DFT results

Within the learned potential PET-MAD (at r²SCAN's structures), orthorhombic La3Pt4Ge4 (space group Immm) is found to have a MLIP formation energy of -1.115 eV/atom, a MLIP energy relative to the mixture or to the other trial of 11 meV per atom and a ML-potential pressure P at the DFT lattice parameters of -0.5 GPa. In the lab, CsPb2Cl5 (I4/mcm) shows a volume of 30.19 Å³/atom (223 K, diffraction). Within DFT-PBE, tetragonal CsPb2Cl5 (space group I4/mcm) is found to have an average volume per atom of 32.8 Å³ per atom.